- LiBrF6 (R-3): vdW-DF-C09 (remark: doubtful: it relaxed to a cell whose proportions differ from the given one's by over 8%) volume 13 Å³/atom
- AgZn$_{2}$OH$_{3}$ (No. 123): DFT-PBE density of states within about 0.2 eV of the Fermi level 0.112 states/eV per atom
- B$_{4}$N$_{3}$Sb (No. 187): PBE+D3(BJ) volume 13 Å³/atom
- CaMgGe (No. 216): DFT-r2SCAN bulk modulus 45 GPa
- Ga$_{2}$Al$_{2}$As$_{3}$Bi (No. 6), uniaxial strain ε = +0.5% along [100]: RPBE computed band gap 0.0 eV
- SbTaC2 (R3m): PBE+D3(BJ) (remark: without LO-TO splitting) top optical phonon 719 cm-1
- Ge$_{2}$SSe, atomically thin sheet, biaxial strain ε$_{∥}$ = +4%: DFT (LDA) computed band gap 1.3 eV
- ScBi2FeO6 (R3), +2.25% biaxial strain in the (0001) plane: DFT-PBEsol (remark: not the ground state) lattice constant a 5.768 Å, lattice constant c 13.84 Å, density 7.683 g/cm³, mean distance to the nearest neighbour 2.067 Å, shortest distance from O to its first shell of neighbours 1.968 Å, longest distance from O to its first shell of neighbours 2.565 Å
- SnZn$_{4}$SeTe$_{4}$ (No. 160): rev-vdW-DF2 density 6.649 g/cm³, mean distance to the nearest neighbour 2.848 Å, lattice constant a 4.087 Å, lattice constant c 50.21 Å, mean distance from the Zn site to its 6 nearest neighbours 2.864 Å
- arsenic trisulfide (No. 2), uniaxial strain ε = -0.75% along [100]: DFT (LDA) (remark: doubtful: it includes the strain energy of another functional's geometry) energy relative to the unstrained cell -0.004 meV/atom
- cubic Cs3Sb (Fm-3m): DFT-PBE computed band gap 1.0 eV; vs experiment: band gap 1.6 eV (DO3)
- Zn2SSe (Pmn21), +1.6% biaxial strain in the (010) plane, other dimensions held: HSE06@PBE computed band gap 2.5 eV
- SnSi$_{5}$C$_{6}$ (No. 156), uniaxial strain ε = -1.5% along [0001]: SevenNet-l3i5 (machine-learned potential) energy relative to the unstrained cell 3.204 meV/atom, uniaxial stress, positive in tension -6.016 GPa
- D03 Fe$_{3}$Ga (No. 225): DFT-PBE lattice constant a 5.757 Å, density 8.261 g/cm³, mean distance to the nearest neighbour 2.493 Å; vs experiment: a = 5.812 Å
- Ga$_{2}$Al$_{2}$SbAs$_{3}$ (No. 115): PET-OMAD-S (machine-learned potential) volume 24 Å³/atom
- TaPI (No. 187): PBE+D3(BJ) volume 22 Å³/atom
- RuPtNi$_{2}$Ge$_{4}$ (No. 6), (001)-plane biaxial strain: +1.2%: DFT-PBE density of states within about 0.2 eV of the Fermi level 0.307 states/eV per atom
- MgBi$_{2}$TiO$_{6}$ (No. 148), (0001)-plane biaxial strain: -3%: SevenNet-0+D3(BJ) (machine-learned potential) volume 12 Å³/atom
- zincblende gallium phosphide (No. 216), +2% (110) biaxial strain, out-of-plane dimension fixed: DFT (LDA) lowest optical phonon at the zone centre (negative if imaginary) 345.6 cm⁻¹
- WNb$_{3}$S$_{8}$ (No. 187), (0001)-plane biaxial strain: -1%: LDA (VWN) (remark: doubtful) density of states within about 0.4 eV of the Fermi level 0.516 states/eV per atom
- germanium (No. 63): DFT-PBEsol (remark: without LO-TO splitting) top optical phonon 303 cm-1; vs experiment: Ge (diamond, Fd-3m): highest zone-centre phonon 300.7 cm⁻¹ (single crystal, 298 K, Raman scattering)
- In$_{4}$Te$_{2}$SeS (No. 156): HSE06@PBE (remark: doubtful: the step to a band edge, which was taken from another method's bands, may not hold here) computed band gap 0.0 eV
- Ca$_{3}$Hg$_{2}$ (No. 127): PET-OMAD-S (machine-learned potential) volume 29 Å³/atom
- Bi$_{3}$Sb (No. 6), uniaxially strained by +2.25% along [001], zero transverse strain: MACE-MPA-0 (machine-learned potential) energy relative to the unstrained cell 3.288 meV/atom, uniaxial stress, positive in tension 1.249 GPa
- In2Ga2Se3Te (P3m1), -2.4% biaxial strain in the (0001) plane: PBE0@PBE computed smallest direct gap 2.109 eV
- lithium aluminate (No. 166): DFT-PBE energy of formation -2.5 eV/atom; vs experiment: LiAlO2 (phase not stated): formation enthalpy -1189.6 kJ/mol (298 K)
- In$_{2}$BN$_{3}$ (No. 156): SCAN hole mass (harmonic mean over directions) 0.253 m_e
- Ge2SeTe (R-3m): DFT-PBE energy of formation -0.1 eV/atom
- molybdenum diarsenide (No. 205): optB88-vdW density of states within about 0.4 eV of the Fermi level 0.873 states/eV per atom, spin polarisation near the Fermi level 24.33 %, largest spin moment on one atom 1.753 μB
- MnSnTa$_{2}$O$_{8}$ (No. 12), +2.4% (100) biaxial strain, out-of-plane dimension fixed: PET-OMat-S (machine-learned potential) energy relative to the unstrained cell 8.263 meV/atom, mean in-plane stress, positive in tension 3.454 GPa
- InAlZnO4 (R3m): TPSS computed band gap 2.0 eV
- Ge2Au2Te5 (P-3m1), P-3m1 order with 0% unlike pairs: rVV10 volume 27 Å³/atom